At the DFT (r2SCAN) level, CdSbO2Cl (C2/m) (remark: doubtful: the cell is unstable against strain in DFT) shows an isotropic shear modulus μ (Hill approximation) of 24.53 GPa, a VRH Young's modulus of 59.80 GPa, a Poisson's ratio (Voigt–Reuss–Hill average) of 0.219, a speed of sound (longitudinal, polycrystalline) of 3.474 km/s, a speed of sound (shear waves, polycrystal) of 2.084 km/s and a Debye temperature (elastic) of 263.2 K.
At the DFT (PBEsol) level, RhCo3Al4 (P4/mmm) shows an atomic volume of 12 Å3/atom.
According to hybrid DFT (HSE06), Mg2SnHg2S5 (R3m) (at 8 GPa) has a DOS within ~0.2 eV of E$_{F}$ of 0.116 states/eV per atom.
According to SevenNet-l3i5 (machine-learned potential), Ti4Co2AgIn4 (P2/m) has an E$_{form}$ of -0.3 eV per atom.
According to r2SCAN+D3(BJ)-ATM, Hf3AuN (Pm-3m) (-1% biaxial strain in the (110) plane) has an atomic volume of 17 Å3/atom.
At the hybrid DFT (HSE06) level, triclinic Cd$_{2}$Hg$_{2}$Te$_{3}$S (P1, triclinic) (-3% uniaxial strain parallel to [001]) shows a maximum first-shell bond length around tellurium of 2.848 Å and a strain averaged over the two transverse directions of 1.191 %.
According to DFT (PBEsol), rhombohedral Y$_{3}$SbO$_{6}$ (R-3, rhombohedral) has a single-crystal elastic constant C33 of 196.6 GPa, a single-crystal elastic constant C44 of 52.33 GPa, a Poisson's ratio (Voigt–Reuss–Hill average) of 0.331, a speed of sound (longitudinal, polycrystalline) of 6.322 km/s, a speed of sound (shear waves, polycrystal) of 3.181 km/s and a Debye temperature (elastic) of 431.3 K.
At the DFT (PBEsol) level, monoclinic PbHg$_{3}$TeSe$_{3}$ (Cm, monoclinic) shows an atomic volume of 30 Å3/atom.
According to PET-OMAD-S+D3(BJ) (machine-learned potential), C8H12N4 (P-1) has an atomic volume of 9 Å3/atom. Experiment gives it a volume of 9.86 Å³/atom (183 K, diffraction).
At the MACE-MPA-0 (machine-learned potential) level, tetragonal Hf-Zn compound Hf$_{5}$Zn$_{3}$ (P4/mmm, tetragonal) shows a bulk modulus B$_{0}$ of 113 GPa.
According to DFT (PBEsol), tetragonal hafnium zirconium nitride (Hf$_{4}$ZrN$_{4}$) (I4/m, tetragonal) ((001) in-plane biaxial strain of -1%) (remark: doubtful: the average over energy may be far from the value at the Fermi level itself, and can even change the other way) has a DOS within ~0.2 eV of E$_{F}$ of 0.431 states/eV per atom.
According to mBEEF, monoclinic zirconium titanium nitride (ZrTiN$_{2}$) (Cm, monoclinic) (remark: doubtful: it includes the strain energy of another functional's geometry) has an E$_{form}$ of -1.8 eV per atom.
According to DFT (PBEsol), tetragonal zirconium nickel arsenide (ZrNi$_{2}$As$_{2}$) (I4/mmm, tetragonal) (lattice parameters set to ZrNi$_{2}$P$_{2}$ values) has a computed band gap of 0.0 eV.
At the DFT (r2SCAN) level, trigonal indium tin oxide (InSnO$_{3}$) (P-31m, trigonal) ((0001) in-plane biaxial strain of -2.4%) shows a strong-absorption onset (α = 10 μm⁻¹) of 3.239 eV, a spectral reflectance at 589 nm of 15.01 %, a 589 nm refractive index of 2.263, an absorption index k at 589 nm of 0.066, a 193 nm refractive index of 1.544 and an absorption index k at 193 nm of 0.686.
At the PET-MAD-S 1.6 (machine-learned potential) level, hexagonal Sc$_{3}$Sb$_{2}$Te (P6$_{3}$/mmc, hexagonal) shows an E$_{form}$ of -1.2 eV per atom.
At the mBJ level, rhombohedral Na$_{5}$H$_{4}$F (R-3m, rhombohedral) (biaxially strained by +1% in the (0001) plane, cell otherwise fixed) shows a harmonic mean of the directional hole effective masses of 4.945 m0.
According to DFT-LDA, tetragonal Ta-Mo compound Ta$_{2}$Mo$_{3}$ (I4/mmm, tetragonal) has an atomic volume of 16 Å3/atom.
At the r2SCAN+rVV10 level, tetragonal nickel tin phosphide (Ni$_{5}$SnP) (P4/mmm, tetragonal) shows an atomic volume of 12 Å3/atom.
According to DFT (PBEsol), hexagonal lanthanum copper antimonide (LaCuSb) (P6$_{3}$/mmc, hexagonal) has an E$_{form}$ of -0.8 eV per atom.
At the hybrid DFT (HSE06) level, cubic Li$_{9}$NO$_{3}$ (Pm-3m, cubic) shows an atomic volume of 8 Å3/atom.
At the r2SCAN+SOC level, rhombohedral cadmium zinc selenide (CdZn$_{6}$Se$_{7}$) (R3m, rhombohedral) shows a m$_{e}$* of 0.12 m0.
At the DFT (PBEsol) level, BiTeS (C2/m) (-1% biaxial strain in the (001) plane) shows an a-axis length of 14.68 Å, a cell parameter along the b axis of 4.223 Å, a unit-cell parameter c of 5.637 Å, a calculated density of 7.011 g/cm³, an average nearest-neighbour interatomic distance of 2.771 Å and a shortest S nearest-neighbour distance of 2.714 Å.
At the DFT (PBEsol) level, Fe3Ir2Ni5 (P3m1) shows a DOS within ~0.2 eV of E$_{F}$ of 1.336 states/eV per atom, a spin polarization near E$_{F}$ of -15.74 % and a maximum atom-resolved spin moment of 2.532 Bohr magnetons.
At the DFT (r2SCAN) level, hexagonal Ti$_{4}$AlGeC$_{2}$ (P-6m2, hexagonal) shows a single-crystal elastic constant C33 of 303.2 GPa, a single-crystal elastic constant C44 of 124.9 GPa, a Poisson's ratio (Voigt–Reuss–Hill average) of 0.191, a speed of sound (longitudinal, polycrystalline) of 8.107 km/s, a speed of sound (shear waves, polycrystal) of 5.013 km/s and a Debye temperature (elastic) of 690.0 K.